DFT results

crystal  space group  case  functional  remark  result  measured
InSbGeTe4  R3m  -1% biaxial strain in the (0001) plane  HSE06  -  computed smallest direct gap 1.032 eV  -
ordered Mg0.75Hg0.25O  Imm2  -  r2SCAN  -  computed smallest direct gap 1.493 eV  -
PbCd2S3  Imm2  -  HISS  -  computed smallest direct gap 2.823 eV  -
InAsS3  Cmc21  -  HSE06+D3(BJ)  -  computed smallest direct gap 2.007 eV; hole mass (harmonic mean over directions) 0.574 m_e  -
Ge6S5Te  C2/m  -  HSE06  -  computed smallest direct gap 0.296 eV  -
ordered Mg0.5Zn0.5S0.75Te0.25  Amm2  -3.6% uniaxial strain along [010], other dimensions held  optB86b-vdW  -  computed smallest direct gap 1.171 eV  -
TiSi3C4  P-4m2  -  AK13  -  computed smallest direct gap 2.042 eV  -
BeZn2HgTe4  P-42m  -  HSE06  -  computed smallest direct gap 1.662 eV; hole mass (harmonic mean over directions) 0.226 m_e  -
H2GaCl5  P1  -  GW (G0W0 from r2SCAN)  -  computed smallest direct gap 7.910 eV  -
3R-WS2  R3m  -  HSEsol  -  computed smallest direct gap 2.320 eV  smallest direct gap = 2.06 eV (3R, 77 K, A exciton transition energy, exciton binding not added)
rock-salt cadmium sulfide  -  +1% uniaxial strain along [110], other dimensions held  PBEsol+D3(BJ)+SOC  doubtful: the gap is so narrow that the bands may be crossed or inverted  computed smallest direct gap 1.462 eV  unstrained CdS (P63mc): band gap = 2.42 eV
Ag2UO4  I4/mmm  -  HISS+SOC  -  computed smallest direct gap 3.310 eV; shear modulus (Hill average) 27.93 GPa; Young's modulus (Hill average) 76.74 GPa; elastic constant C11 171.3 GPa; elastic constant C12 71.54 GPa; elastic constant C13 70.05 GPa  -